First-principles data

Fe3Ir2PdNi6 [#25]
functional: HSE12s
remark: doubtful: the cell isn't fully relaxed
density of states within about 0.4 eV of the Fermi energy: 0.338 states/eV per atom
spin polarization near the Fermi level: -31.76 %
largest single-site spin moment (m_max): 3.808 Bohr magnetons

scheelite-type ScVO4 [I41/a], -2.4% uniaxial strain along [110]
functional: LDA
theoretical direct gap E_g,dir: 2.263 eV
experiment: unstrained ScVO4 (I41/amd): optical gap 3.49 eV (77 K, lowest band of the luminescence excitation spectrum)

Ag2MgSiO4 [#82], under an applied pressure of 4 GPa
functional: optB88-vdW
electron effective mass: 0.38 m₀

La5TiSe4 [#87]
functional: HSE06
heat of formation: -1.55 eV per atom

CaZn [#62]
functional: optPBE-vdW
density of states within about 0.2 eV of the Fermi energy: 0.817 states/eV per atom

In5Al3P4Sb4 [#160], (0001) plane strained biaxially by +1.6%
functional: HSE06
V/N: 28.7 Å³/atom

RuNiCu [#44]
functional: r2SCAN
maximum first-shell Ni–neighbour separation r_max: 2.624 Å

ScMnGe [#62]
functional: PBEsol
remark: not the ground state
magnetization M: 0.66 μB per atom